[HISS] tetragonal UAsTe in P4/nmm: net magnetic moment μ = 0.71 μB/atom; vs experiment: UAsTe (I4/mmm): saturation moment per atom 0.43 μB (magnetization)
[HSE06+D3] monoclinic C13H10N4O5 in C2, biaxially strained by -1.5% in the (010) plane: calculated energy band gap = 2.93 eV
[AM05] cubic LiCu3ZrTe4 in P-43m, +1.2% shear, axes [001] and [110]: calculated energy band gap = 1.40 eV
[HSE06] RbNaLiNiO2 in I-4m2, on the lattice of KNaLiNiO2: maximum site-projected spin moment = 0.800 μB
[HSE06] orthorhombic ordered GaAs0.5P0.5 in Pmc21: calculated energy band gap = 1.71 eV; vs experiment: GaAs0.5P0.5 (alloy, F-43m): band gap 2.05 eV
[HSE06+D3] C4H5N3O2 in P1, at 4 GPa: calculated energy band gap = 2.88 eV
[PBEsol] orthorhombic Ti5MoFe6 in Immm, uniaxial [100] strain of +1.2%: atomic volume = 12.5 Å^3/atom
[r²SCAN+D3(BJ)] Ga2PSb in P3m1, P3m1 order with 38% unlike pairs (remark: doubtful: it includes the strain energy of another functional's geometry): total energy with respect to the P3m1 configuration with 25% unlike-atom pairs = 1.733 meV atom⁻¹
[LDA] Li2ReCl6 in P-31m (remark: not the ground state): c33 = 33.35 GPa, c44 = 6.07 GPa, polycrystalline Poisson's ratio ν (Hill average) = 0.270
[PBEsol] β-Ca3N2: atomic volume = 17.8 Å^3/atom
[MS2] TlCaSbCl6 in P312, on the lattice of CsCaSbCl6: reciprocal of the direction-averaged inverse hole effective mass = 2.629 m₀
[r²SCAN+rVV10] triclinic C7H7NO3Se in P-1 (remark: doubtful): reciprocal of the direction-averaged inverse hole effective mass = 3.367 m₀